First-principles data

When W₂Ta₂Ge₃Si₅ (No. 6) is calculated with PET-MAD-S 1.6 (machine-learned potential), the formation energy is -0.18 eV per atom.

When 4H-SiC (No. 186) (+2.4% biaxial strain in the (0001) plane, other dimensions held) is calculated with PBE, the mean distance to the nearest neighbour is 1.912 Å, the shortest distance from Si to its first shell of neighbours is 1.908 Å and the longest distance from Si to its first shell of neighbours is 1.933 Å.

In the lab, unstrained CdSe (zincblende, F-43m) shows a band gap of 1.7 eV (300 K). When cubic CdSe (No. 216) (+2% biaxial strain in the (001) plane) is calculated with PBEsol, the theoretical smallest direct gap is 0.327 eV.

We ran PBE on KCuMoN₂ (No. 115) (-1.5% uniaxial strain along [100], other dimensions held) and found that its mean distance to the nearest neighbour is 2.198 Å, its shortest distance from Cu to its first shell of neighbours is 2.040 Å and its longest distance from Cu to its first shell of neighbours is 2.054 Å.

We ran PBEsol on Hf3Ta5N8 (Pmm2) and found that its formation energy is -1.47 eV per atom.

When Sn2HfZrO6 (P4/mmm) is calculated with PBE, the theoretical band gap is 1.76 eV.

When GeGa2Te4 (I-4m2) is calculated with LDA, the volume is 26.3 Å³ per atom.

Experimentally, CuCl (F-43m) has a band gap of 3.4 eV (direct). We ran LDA on zinc-blende CuCl (F-43m) (started as R3m) and found that its theoretical smallest direct gap is 0.528 eV.

We ran PBE on tetragonal Ruddlesden-Popper Sr₃Hf₂O₇ (-0.8% biaxial strain in the (001) plane) and found that its electron effective mass is 0.51 electron masses.

We ran PET-MAD-S 1.6 (machine-learned potential) on SnSi3Ge4 (I-42m) and found that its volume is 23.0 Å³ per atom.

We ran PBEsol on CaOsS₃ (No. 221) and found that its density of states within about 0.2 eV of the Fermi level is 1.053 states/eV per atom, its spin polarisation near the Fermi level is 16.76 % and its largest spin moment on one atom is 1.010 μB.

When CdIn₂GeO₆ (No. 187) is calculated with r2SCAN+rVV10, the density of states within about 0.2 eV of the Fermi level is 0.074 states/eV per atom.

We ran PBE on Hf₄CN₃ (No. 12) (+1.5% biaxial strain in the (001) plane) (remark: doubtful) and found that its energy relative to the unstrained cell is 8.689 meV/atom.

We ran PBEsol on Hg2ZnTe3 (C2) (remark: doubtful) and found that its static dielectric constant is 29.8.

When V₂CP MAX phase is calculated with PBEsol, the density of states within about 0.2 eV of the Fermi level is 0.449 states/eV per atom.

When Cu₂NF (No. 115) is calculated with r2SCAN+rVV10, the density of states within about 0.2 eV of the Fermi level is 0.312 states/eV per atom and the mean Fermi velocity is 3.633 10⁵ m/s.

In the lab, BiFeO3 (rhombohedral R3c) shows a density of 8.33 g/cm³ (powder, X-ray density, XRD Rietveld). When BiFeO₃ (No. 160) is calculated with PBEsol, the density is 8.889 g/cm³, the mean distance to the nearest neighbour is 1.988 Å, the lattice constant a is 5.426 Å, the lattice constant c is 6.874 Å and the shortest distance from Bi to another atom is 2.274 Å.

In experiments on unstrained LaRu3Si2 (P6/mmm), a = 5.676, c = 3.558 Å (powder XRD at room temperature). We ran PBEsol on LaRu3Si2 (P6/mmm) (+2.4% biaxial strain in the (0001) plane) and found that its lattice constant a is 5.744 Å, its lattice constant c is 3.455 Å, its density is 8.382 g/cm³, its mean distance to the nearest neighbour is 2.548 Å, its shortest distance from Si to its first shell of neighbours is 2.394 Å and its longest distance from Si to its first shell of neighbours is 2.394 Å.

When CdZnS2 (Pm) (+1.5% biaxial strain in the (001) plane, other dimensions held) is calculated with PBE+D3(BJ), the theoretical band gap is 1.33 eV.

When tetragonal CsPbI₃ is calculated with PBE+D3(BJ) (remark: doubtful: it includes the strain energy of another functional's geometry), the energy relative to the Pm-3m structure is -34.96 meV/atom.

When Sn₃SiO₈ (No. 47) is calculated with PBE, the hole mass (harmonic mean over directions) is 1.859 m_e.

Experiment gives SrTiO3 (Pm-3m) an electron mass of 1.8 mₑ (roughly, a density-of-states mass, at light doping, below 9 K, from the electronic specific heat, on Nb-doped single crystals). When cubic SrTiO3 (Pm-3m) (-1% biaxial strain in the (001) plane) is calculated with PBE, the electron effective mass is 0.57 electron masses.

When InFeNP (No. 25) (+1.5% biaxial strain in the (001) plane) is calculated with r2SCAN, the density of states within about 0.2 eV of the Fermi level is 0.497 states/eV per atom and the mean Fermi velocity is 3.942 10⁵ m/s.

When a sheet of Al2SeS is calculated with PBE, the ionization energy is 6.02 eV.

We ran LDA on ScAl₄BN₆ (No. 156) and found that its theoretical smallest direct gap is 2.315 eV.

When Al5BN6 (P3m1) is calculated with SevenNet-0 (machine-learned potential), the volume is 9.9 Å³ per atom.

In experiments on CoPt (P4/mmm), the volume is 13.34 Å³/atom (diffraction). We ran LAK on CoPt (No. 221) and found that its volume is 14.5 Å³ per atom.

Experiment gives Al0.5Ga1.5O3 (alloy, monoclinic beta, C2/m) a band gap of 5.15 eV (film, XPS energy loss onset). When Ga3AlO6 (Cm) (+1.6% biaxial strain in the (001) plane) is calculated with HSE06@PBE, the theoretical band gap is 4.34 eV.

We ran GFN1-xTB (tight binding) on SnSi7C8 (R3m) and found that its theoretical band gap is 1.91 eV.

When TaNb₃As₂P₂ (No. 8) is calculated with PBE (remark: without LO-TO splitting), the highest zone-center phonon is 383 cm⁻¹.

We ran PBE on Cr3Os (Pm-3n) and found that its density of states within about 0.2 eV of the Fermi level is 1.371 states/eV per atom.

We ran SevenNet-l3i5 (machine-learned potential) on Hf₂CrN₃ (No. 164) (remark: without LO-TO splitting) and found that its highest zone-center phonon is 648 cm⁻¹.